DFT results

GaAlBAs3 [Imm2], (010) surface, 11.3 Å film | HSE06 | calculated electronic band gap: 0.7 eV
MgZrRhZn intermetallic [F-43m, No. 216], (110) facet, film 4.5 angstroms in thickness | r2SCAN-L | calculated electronic band gap: 0.0 eV
Zr<sub>3</sub>Au intermetallic [P4/mmm, No. 123], (110) facet, film 6.8 angstroms in thickness | HISS+SOC | calculated electronic band gap: 0.0 eV; vs measured: bulk Zr3Au (Pm-3n): band gap = 0 eV (a metal, no gap)
palladium silver antimonide (Pd<sub>2</sub>AgSb) [Fm-3m, No. 225] | HSE06 | calculated electronic band gap: 0.0 eV
Ca2ScPd3, (101) film, about 10 Å thick (on the ordered crystal's own axes), with Sr for the outermost Ca | HSE06 | calculated electronic band gap: 0.0 eV
Sc<sub>2</sub>PdAg intermetallic [Fm-3m, No. 225], (110) facet, film 7.0 angstroms in thickness | r2SCAN+rVV10+SOC | calculated electronic band gap: 0.0 eV
Fe<sub>2</sub>Ni<sub>3</sub>Al<sub>3</sub> intermetallic [Amm2, No. 38] | HSE06 | calculated electronic band gap: 0.0 eV
ordered Mg<sub>0.5</sub>Cd<sub>0.5</sub>S(010) surface [Pmc2<sub>1</sub>, No. 26], film 14.1 angstroms in thickness | HSE06 | calculated electronic band gap: 3.3 eV
calcium zinc gallium silicide (CaZn<sub>2</sub>GaSi) [I-4m2, No. 119], (100) facet, film 6.0 angstroms in thickness | r²SCAN | calculated electronic band gap: 0.0 eV
MnFeCo3PtNi2 [P2/m] | AM05+SOC | calculated electronic band gap: 0.0 eV
Br5 K2 Sb1(100) surface [C2, No. 5], film 11.8 angstroms in thickness | HSE06 | calculated electronic band gap: 3.1 eV
gallium aluminum antimonide (Ga<sub>2</sub>AlSb<sub>3</sub>) [P6<sub>3</sub>mc, No. 186], (10-10) facet, film 3.7 angstroms in thickness | r²SCAN | calculated electronic band gap: 1.6 eV
ScPd<sub>2</sub>AgGa<sub>2</sub> intermetallic [P-3m1, No. 164], (10-10) facet, film 7.6 angstroms in thickness | HSE06 | calculated electronic band gap: 0.0 eV
Sb1 Sc1 Se1, (110) film, about 11 Å thick, orientation given in the ordered crystal's axes, with aluminum in place of the outermost scandium | PBEsol | calculated electronic band gap: 0.0 eV
rubidium actinium osmium oxide (Rb<sub>2</sub>AcOsO<sub>6</sub>) [Fm-3m, No. 225], (110) facet, film 9.2 angstroms in thickness | r²SCAN | calculated electronic band gap: 0.0 eV
Ni<sub>3</sub>AgCu<sub>2</sub>Al<sub>8</sub> intermetallic [Pm, No. 6] | HSE06 | calculated electronic band gap: 0.0 eV
Nb<sub>2</sub>Cu intermetallic [I4/mcm, No. 140] | r²SCAN | calculated electronic band gap: 0.0 eV
ordered AlP<sub>0.4</sub>Sb<sub>0.6</sub>(100) surface [Imm2, No. 44], film 8.3 angstroms in thickness | HSE06 | calculated electronic band gap: 1.6 eV
Al1 As1 Ge1 Sr2 [P2<sub>1</sub>/m, No. 11] | HISS | calculated electronic band gap: 0.8 eV
Pt<sub>2</sub>CuIn<sub>4</sub> intermetallic [R-3m, No. 166], (11-20) facet, film 10.7 angstroms in thickness | r2SCAN+SOC | calculated electronic band gap: 0.0 eV
Ta<sub>2</sub>WMo<sub>8</sub> intermetallic [C2/m, No. 12] | PBEsol | calculated electronic band gap: 0.0 eV
niobium silicide (NbSi) [P2<sub>1</sub>3, No. 198] | HSE12s+SOC | calculated electronic band gap: 0.0 eV
TaNbCrFe intermetallic [P4mm, No. 99], (110) facet, film 8.6 angstroms in thickness | r²SCAN | calculated electronic band gap: 0.0 eV
N2 O1 Sc1 Ta1 [Ima2, No. 46] | HSE06 | calculated electronic band gap: 1.6 eV